Computed values

Compound, Space group, Case, Functional, Remark, Result, experiment
cubic Pt, Fm-3m, -, PBEsol, -, average volume per atom 15 Å³ per atom, volume = 15.08 Å³/atom (diffraction)
(110) InSb-I surface, -, d_slab = 11.4 Å, r²SCAN, doubtful: it includes the strain energy of another functional's geometry, specific surface energy 0.4 J/m2, -
Al3BN4, -, atomically thin sheet, PBE, -, average nearest-neighbor distance ⟨d_NN⟩ 1.627 angstrom; geometric thickness (center to center of the outermost atoms) 0.000 angstrom; a 5.969 angstrom; mean separation ⟨d⟩ between boron and its 3 closest neighbors 1.521 angstrom; mean separation ⟨d⟩ between aluminum and its 3 closest neighbors 1.797 angstrom, -
orthorhombic Ti3ZrSi8, C222, "neutral V_Si defect (site 1 of 3), simulation box of 24 atoms", PBE, -, density of states N(E) averaged over approximately E_F ± 0.4 eV 0.521 states/eV per atom, -
orthorhombic GeS, -, "atomically thin sheet, 2L", r²SCAN+rVV10, -, CBM depth below vacuum 3.5 eV, GeS (Pnma): electron affinity = 4.11 eV (photoemission ionisation energy minus band gap)
orthorhombic Au2Na2TeSe, Amm2, -, HSE06, -, calculated band gap 0.0 eV, -
Cd2SSe, P3m1, -, PBEsol, -, E_f -0.6 eV atom⁻¹, -
poitevinite (H2CuSO5), -, -, PBE+D3(BJ), doubtful, calculated minimum direct energy gap 0.664 eV, -
LiMgAs, P4/nmm, "(100) surface, 5.9 Å film", PBEsol, -, vacuum work function 3.8 eV, -
Ga2AlP2As, P3m1, -, r²SCAN+D3(BJ), -, calculated widest gap in the density of states around E_F 1.817 eV; calculated E_LUMO − E_HOMO 1.817 eV, -
cubic TiInF4, P-43m, -, SevenNet-l3i5 (machine-learned potential), without LO-TO splitting, maximum zone-center phonon frequency (no LO-TO splitting) 695 cm^-1, -
(010) monoclinic Ga2BaAs2 surface, P21/c, d_slab = 19.7 Å, PBEsol, -, average nearest-neighbor distance ⟨d_NN⟩ 2.615 angstrom; film thickness t from the outermost nuclear positions 17.84 angstrom; smallest interatomic separation 2.309 angstrom, -